First-principles data

(331)-oriented Ti2Ir6B surface (Fm-3m) / r2SCAN / specific surface energy 2.85 J/m²
Ba3Ti3O6(BO3)2 (P-62m) / HSE06 / theoretical electronic band gap 3.74 eV
HgZn3Te4 (I-42m) / r2SCAN / ε∞ (r2SCAN) 8.87
TbFeO3 (Pnma) / r²SCAN+U+rVV10 / compression modulus 201 GPa [measured: bulk modulus 181 GPa (orthorhombic perovskite, powder, synchrotron XRD in diamond anvil cell)]
Y8Ni3SnF32 (C2/m) / r²SCAN+U / formation energy -3.82 eV atom⁻¹
La3BiO7 (Cmcm), vacancy on the oxygen sublattice / r²SCAN, against HSE06's band edges / donor level below the CBM 1.23 eV / energy separation between the deepest defect level and the nearest band edge 1.23 eV
Ag2MgSiTe4 (I-42m), vanadium atom occupying a silicon lattice site / the study of a defect (r²SCAN+rVV10, along one configuration coordinate) / defect emission linewidth (FWHM) at T = 300 K 0.17 eV
AlWO4 (C2/m) / r2SCAN / ρ 7.69 g/cc / decomposition energy ΔEd (compound minus competing phases) -16 meV atom⁻¹ / cohesive energy 6.53 eV atom⁻¹ [measured: density 7.69 g/cm³ (single crystal)]
ErAgTe2 (P-421m) / derived from HSE06, and from the study of doping limits (r²SCAN, against HSE06's band edges) / energy difference between the n-type and p-type doping limits 1.06 eV
(110)-oriented Zr6Sb2N surface (C2/m) / r2SCAN / specific surface energy 1.66 J/m²
L12 Cu3Al (Pm-3m) / r2SCAN / ρ 7.50 g/cc / decomposition energy ΔEd (compound minus competing phases) 12 meV atom⁻¹ / cohesive energy 4.01 eV atom⁻¹ / N(EF) 0.28 per eV per atom
2H-tungsten diselenide / HSE06 / HSE06 band gap of the free-standing monolayer 2.15 eV
LaSbTe (P4/nmm) / r²SCAN+rVV10 / surface energy for the energetically favored orientation and termination 0.48 J/m² / work function ϕ of the energetically favoured termination of the easiest-to-form crystal face 5.53 eV
(001)-oriented Fe4Al3 surface (I4/mmm) / r2SCAN (remark: on (001), next to Al) / r2SCAN N2(g) dissociative chemisorption barrier 1.17 eV
AgGaTeSe (I212121), (012) surface / r²SCAN+rVV10 / specific surface energy 0.46 J/m²
Mg2Pd2Si (C2/c) / r2SCAN / average formation energy E_f for a vacancy set 1.20 eV
(100)-oriented Zn3Ti2O7 surface (Cmc21) / r2SCAN / ionisation energy 6.47 eV
Sb14Te13Se8 (R-3) / HSE06 with spin-orbit coupling / theoretical electronic band gap 0.00 eV
Pb5Sb3O12F (P63/m) / r2SCAN / ρ 7.33 g/cc / decomposition energy ΔEd (compound minus competing phases) 173 meV atom⁻¹ / cohesive energy 4.08 eV atom⁻¹
Na2HgSnS4 (I-4), element: Sn / r²SCAN+rVV10 / span of ¹¹⁹Sn chemical isomer shifts among the tin sites 0.00 mm/s / ΔEQ(¹¹⁹Sn) 0.47 mm/s
LiMgRhGa (F-43m) / r2SCAN / compression modulus 99 GPa
Fe3O2(O2)3 (R-3m) / r2SCAN / ρ 4.22 g/cc / decomposition energy ΔEd (compound minus competing phases) 312 meV atom⁻¹ / cohesive energy 4.19 eV atom⁻¹ / N(EF) 0.21 per eV per atom
Gd2AgSi3 (Imm2) / r²SCAN+rVV10 / ρ 7.00 g/cc / decomposition energy ΔEd (compound minus competing phases) -13 meV atom⁻¹ / cohesive energy 5.03 eV atom⁻¹ / N(EF) 0.37 per eV per atom
TiNbB3 (Cmcm), (170) surface / r2SCAN / specific surface energy 3.26 J/m²